Formula  Symmetry  Case  Theory  Remark  Result  measured
Hf2Au2CuZnAl2  P-4m2  -  PBEsol  -  V/N 16.5 Å³ per atom  -
monoclinic BiIn2SbTe6  Pm  -  r²SCAN  -  computed min. direct gap 0.442 eV  -
monoclinic Br3I3K2LiSc  Cm  -  PBEsol  -  ⟨ε∞⟩ 4.045; orientationally averaged refractive index in the long-wavelength limit 2.011  -
cubic AsCu3S4  P-43m  uniaxially strained by +1% along [110]  HISS  doubtful  computed min. direct gap 1.446 eV  unstrained AsCu3S4 (Pmn21): smallest direct gap 1.44 eV (optical and photocurrent spectra)